compound	space group	system	lab value	functional	remark	result
wurtzite SiGe	P63mc	(10-10) surface, 10.3 Å film, hydrogen-capped	-	WC	-	electron affinity 3.6 eV
ordered ZnS₀.₇₅Se₀.₂₅(010) slab	Cm, monoclinic	5.8 Å thick film	-	PBE0@PBE	-	electron affinity 2.7 eV
Y₃Si₂I	P-3m1, trigonal	Sb substitutional on Si (Sb_Si), 1 out of 8	-	GGA-PBE	doubtful: it includes the strain energy of another functional's geometry	substitution energy -1.1 eV
VSe2	P-3m1	sheet, 1 layer	VSe2 (P-3m1): work function 5 eV (film, 1 layer, 300 K, synchrotron photoemission)	PBE+D3(BJ)	not the ground state	work function 5.0 eV
Zr3CN	R3c	neutral Zr vacancy, 30-atom cell, from the pure elements	-	r²SCAN	-	defect formation energy 4.3 eV
Y₃TaO₇	Cmcm, orthorhombic	-	-	HSE06@PBE	-	calculated widest gap near the Fermi level 5.419 eV; calculated gap between filled and empty levels 5.419 eV
PtPdSi₂(010) slab	Pmc2₁, orthorhombic	12.0 Å thick film	-	r²SCAN	-	mean distance to the nearest neighbour 2.400 Å; distance between the film's outermost nuclei 10.83 Å; shortest distance between two atoms 2.374 Å
ordered W₀.₅Mo₀.₅Se₂	C2/m, monoclinic	vanadium substitutional on Mo, 1 out of 4	-	HSE06	doubtful	net spin moment of the cell 0.500 μB; largest spin moment on one atom 0.646 μB